With PET-MAD-S 1.6 (machine-learned potential), we obtain for the (11-20) surface of SiC<sub>2</sub> (P-3m1, #164) (7.3-Å-thick slab) a surface energy of 1.88 J/m^2.
With PBEsol+D3(BJ), we obtain for 3R-GaSe a calculated lowest direct bandgap of 0.672 eV. In the lab, it shows a band gap of 2.0 eV.
With GGA-PBEsol, we obtain for the (11-20) surface of ordered In<sub>0.8</sub>Ga<sub>0.2</sub>P<sub>0.4</sub>As<sub>0.6</sub> (R3m, #160) (4.2-Å-thick slab) a surface energy of 0.46 J/m^2.
With r²SCAN, we obtain for the (11-20) surface of ordered Mg<sub>0.5</sub>Cd<sub>0.5</sub>Se (R3m, #160) (4.3-Å-thick slab) an ionisation energy of 6.37 eV.
With GGA-PBE, we obtain for the (111) surface of NiTi<sub>2</sub> (Fm-3m, #225) (13.5-Å-thick slab) an electronic density of states near the Fermi level (within about 0.2 eV) of 1.752 states/eV per atom.
With GGA-PBEsol, we obtain for O substituting for N (site 2 of 3) in Ti7CN6 (R-3m) (5.56% O) an a-axis length of 2.985 Å, a unit-cell edge length c of 51.18 Å, a ⟨d⟩ from the doped site to its 6 NNs of 2.206 Å and a lattice volume change on a per-atom basis of 0.267 %.
With MACE-MPA-0 (machine-learned potential), we obtain for ScInAl2O6 (R3) a volume of 10.6 Å³ per atom.
Calculations on the (110) surface of ZrCu<sub>2</sub>Cd (Fm-3m, #225) (9.1-Å-thick slab) with GGA-PBE yield an average nearest-neighbor distance of 2.711 Å, a film thickness t from the outermost nuclear positions of 6.802 Å and a minimum nearest-neighbour distance of 2.685 Å.
With r²SCAN, we obtain for the (010) surface of Hf2TiCN2 (Imm2) (9.0 Å film) a workfunction of 2.68 eV.
Calculations on Fe<sub>12</sub>SnPbBi<sub>2</sub> (P-6m2, #187) with GGA-PBEsol yield a volume of 14.3 Å³ per atom.
With GGA-PBE, we obtain for the (100) surface of TaZrN (P4/nmm, #129) (4.6-Å-thick slab) (remark: doubtful: it includes the strain energy of another functional's geometry) a surface energy of 2.18 J/m^2.
With r2SCAN+D3(BJ)-ATM, we obtain for ordered Mg<sub>0.5</sub>Zn<sub>0.5</sub>Al<sub>2</sub>O<sub>4</sub> (F-43m, #216) a G<sub>H</sub> of 109.1 GPa, an E<sub>Hill</sub> of 278.9 GPa, a highest phonon frequency at q = 0 for the cell used in the calculation of 782.0 cm⁻¹, an E<sub>mix</sub> (ref. MgAl<sub>2</sub>O<sub>4</sub> and ZnAl<sub>2</sub>O<sub>4</sub>, both Fd-3m) of -1.397 meV atom⁻¹, a ν<sub>H</sub> of 0.279 and a longitudinal wave velocity of the polycrystalline aggregate of 9.284 km s⁻¹.
With GGA-PBEsol, we obtain for ScCd<sub>3</sub> (P6<sub>3</sub>/mmc, #194) an electronic density of states near the Fermi level (within about 0.4 eV) of 0.567 states/eV per atom.
Calculations on a substitutional In impurity at the Si site (site 2 of 2) in SnSi<sub>2</sub>Ge<sub>3</sub> (P3m1, #156) (substituted fraction x = 1/8) with PET-OMAD-S (machine-learned potential) yield a substitution energy of 0.35 eV.
With GGA-PBEsol, we obtain for the (11-20) surface of GeSiCSn (R3m, #160) (3.7-Å-thick slab) an electron affinity of 4.12 eV.
With mBJ, we obtain for a substitutional Ga impurity at the Si site in wurtzite SiC (substituted fraction x = 1/18) (remark: doubtful: the moment doesn't fit the electron count, so bands are partly filled on this k-mesh) a total spin moment per cell of 0.826 μ_B and a maximum site-projected spin moment of 0.090 μ_B.
Calculations on SnGe2 (P-6m2) with GGA-PBE yield an a-axis length of 4.272 Å and a unit-cell edge length c of 21.16 Å.
With rSCAN, we obtain for an isolated sheet of Hf<sub>3</sub>Se<sub>5</sub>S (P31m, #157) (number of layers: 1) an ionisation energy of 6.05 eV.
With GGA-PBEsol, we obtain for FeSeS (Pmn2<sub>1</sub>, #31) an electron band mass of 1.37 m₀.
Calculations on the (0001) surface of Fe<sub>3</sub>Sn (P6<sub>3</sub>/mmc, #194) (8.5-Å-thick slab) with GGA-PBE yield an electronic density of states near the Fermi level (within about 0.2 eV) of 0.793 states/eV per atom, an electron spin polarization in an energy window around E<sub>F</sub> of -33.09 % and a maximum site-projected spin moment of 2.464 μ_B.
With GGA-PBEsol, we obtain for a neutral vacant N site (site 1 of 2) in beta-Nb<sub>2</sub>N (in the niobium-rich limit, using a cell of 27 atoms) a formation energy of 0.52 eV.
Calculations on cubic VO with GGA-PBEsol yield an a-axis length of 4.191 Å. When VO (Fm-3m) is measured, a = 4.062 Å (cubic).
With GGA-PBEsol, we obtain for an isolated sheet of HgGeBrCl<sub>5</sub> (remark: doubtful) an electron affinity of 4.95 eV.
With PET-MAD-S 1.6 (machine-learned potential), we obtain for a neutral Bi vacancy in Al2SbBi (P-4m2) (32-atom cell, from the pure elements) a formation energy of 3.18 eV.
Calculations on the (100) surface of ordered SrHf<sub>0.5</sub>Zr<sub>0.5</sub>O<sub>3</sub> (I4/m, #87) (11.5-Å-thick slab) with PW91 yield an electron affinity of 1.81 eV.
Calculations on the (100) surface of WGeSi (P4/nmm, #129) (11.4-Å-thick slab) with GGA-PBEsol yield an electronic density of states near the Fermi level (within about 0.2 eV) of 0.526 states/eV per atom.
With LAK, we obtain for Cr<sub>6</sub>CdGe (Pm-3, #200) a volume of 13.1 Å³ per atom.
Calculations on the (010) surface of MgSiSb<sub>2</sub> (Pna2<sub>1</sub>, #33) (4.5-Å-thick slab) with PBE+D3(BJ) yield an electron affinity of 4.04 eV.
Calculations on the (11-20) surface of ScAuGe (P6<sub>3</sub>mc, #186) (6.5-Å-thick slab) with rev-vdW-DF2 (remark: doubtful: it includes the strain energy of another functional's geometry) yield a surface energy of 1.48 J/m^2.
With revPBE, we obtain for the neutral Ti self-interstitial in TiMoS<sub>4</sub> (P-6m2, #187) (24 atoms/cell) an electronic density of states near the Fermi level (within about 0.4 eV) of 0.409 states/eV per atom.
Calculations on the (100) surface of PdNiGe<sub>2</sub> (Pmn2<sub>1</sub>, #31) (7.0-Å-thick slab) with GGA-PBEsol yield a surface energy of 1.49 J/m^2.
With GGA-PBE, we obtain for a neutral vacant As site (site 2 of 2) in Ga<sub>2</sub>AlAsSb<sub>2</sub> (Cm, #8) (vs. pure elements, 36 atoms/cell) (remark: doubtful) a formation energy of 2.81 eV.